Formula, Space group, Case, Functional, Remark, Bulk modulus K [GPa], observed
trigonal MoPtSe2Te2, P-3m1, -, rVV10, -, 41, -
Sr2Fe2BiPN, Cm, -, PET-OMat-S (machine-learned potential), -, 39, -
orthorhombic Ba2SnBi2, Cmc21, -, PET-OMat-S (machine-learned potential), -, 22, -
orthorhombic Hf3MoCo2Ge3, Amm2, -, SevenNet-0 (machine-learned potential), -, 167, -
tetragonal CuHg2GaTe4, I-42m, -, PET-OMat-S (machine-learned potential), -, 39, -
Sn7Ga2O6, C2/m, -, PET-OMat-S (machine-learned potential), -, 48, -
cubic Ge6SiO8, F-43m, -, SevenNet-0 (machine-learned potential), -, 35, -
monoclinic Sr2AgAuO4, C2/m, -, SevenNet-l3i5 (machine-learned potential), -, 74, -
tetragonal TaGe2, I4/mmm, -, PET-OMat-S (machine-learned potential), -, 139, -
hexagonal MgZrS2, P63/mmc, on the lattice of MgZrSe2, PBEsol, -, 56, -
Cd3SbBr3, Pm, on the lattice of Cd3SbI3, MACE-MPA-0 (machine-learned potential), -, 8, -
cubic ZnTiBr6, Fm-3m, -, PBEsol, -, 37, -
hexagonal La3Rh2NiSn3, P-62m, -, r²SCAN, -, 96, -
dry ice (CO2), -, -, BEEF-vdW, -, 10, "bulk modulus 6 GPa (I, high-pressure phase, zero-pressure value)"
rhombohedral BaAuCu2, R-3m, -, PBEsol, -, 61, -
NiMg3, Pm-3m, -, r²SCAN, -, 63, -
MnSi2, P4/mmm, -, PET-OMat-S (machine-learned potential), -, 168, -
Li2S, P63/mmc, -, PBEsol, -, 41, Li2S (Fm-3m): bulk modulus 52 GPa
hexagonal AgCu5, P-62m, -, PET-MAD-S 1.6 (machine-learned potential), -, 128, -
orthorhombic RhCo3Ni2, Amm2, -, PBEsol, -, 240, -
cubic Li3Mg, Fm-3m, -, PBEsol, -, 19, -
cubic NbRu2Li, Fm-3m, -, r²SCAN, -, 193, -
Mn2Pd4InP, R-3m, -, PBEsol, -, 153, -
BiGaCl6, R-3, -, HSE06, -, 24, -
triclinic Sr3PbCu2O6, P-1, P-1 order with 44% unlike pairs, r²SCAN, -, 107, -
cristobalite-type PNO, I212121, -, HSE06, -, 55, "PNO (alloy, I-42d): bulk modulus 71 GPa (X-ray diffraction in a diamond anvil cell to 48 GPa)"
orthorhombic MnAuNiAl, Pmmm, -, PBEsol, not the ground state, 163, -
tetragonal Sr2IrH5, I4mm, -, MACE-MPA-0 (machine-learned potential), -, 48, -
rhombohedral Al3Se3S, R-3m, -, SevenNet-0 (machine-learned potential), -, 69, -
rhombohedral Ta2Cu2C, R-3m, -, PBEsol, -, 192, -
rhombohedral Zr3WSe8, R-3m, -, rVV10, -, 37, -
trigonal ordered Na0.5Li0.5NbTe2, P-3m1, -, r²SCAN, -, 53, -